DFT results

As measured, P2Se5 (P21/c) has a volume of 26.97 Å³/atom (295 K, diffraction). Calculations on phosphorus pentaselenide [P$\bar{1}$] (without spin polarization) with r2SCAN+rVV10 yield a volume of 27.3 Å³ per atom. Calculations on V2FeRuAs2 [P21/m] with r2SCAN meta-GGA yield a density of 8.02 g/cm³, an energy above competing phases of 92 meV/atom, a cohesive energy of 4.70 eV/atom and a states at Fermi level of 0.60 per eV per atom. With r2SCAN+rVV10, we obtain for CuIn3Te5 [P63/mmc] a volume of 29.9 Å³ per atom. With HSE06 hybrid DFT, we obtain for C$_3$O$_6$ [P4$_1$2$_1$2] a computed least direct gap of 7.03 eV. With r2SCAN meta-GGA, we obtain for Zn$_2$Y$_2$O$_5$ [Pna2$_1$] an energy of formation of -2.80 eV per atom. Calculations on Pd$_5$Ni [P$\bar{3}$m1] with r2SCAN meta-GGA yield a net moment of 0.46 μB per atom. With PBEsol+DMFT at 600 K with a fixed double counting, we obtain for FeNb$_2$C [R$\bar{3}$m] (double counting: fixed, bands: pbesol, kelvin: 600) a magnetic ions' share of the states at the poorer edge of the gap by DMFT, taken as 0 if there is no gap or a wide band sets it of 0.00 %. Calculations on RaRbAs [P6$_3$/mmc] with r2SCAN meta-GGA yield a volume of 37.3 Å³ per atom. Measurements on AgAlO2 (β, cristobalite type) find a band gap of 2.95 eV. Calculations on 2H-silver aluminate with G0W0 with the Bethe-Salpeter equation (from r2SCAN) (remark: estimated for the indirect exciton, with the direct one at 3.67 eV) yield a computed optical gap by G0W0 and the Bethe-Salpeter equation of 2.52 eV. Calculations on the (10-17) surface of BaIn2Ge6As2 [R-3m] with r2SCAN meta-GGA yield a surface energy of 0.73 J/m². Calculations on YSe2F [C2] with r2SCAN+rVV10 yield a net moment of 0.00 μB per atom. With r2SCAN+U, we obtain for Tc$_6$Mo$_4$O$_{27}$ [P$\bar{3}$m1] an energy of formation of -1.64 eV per atom.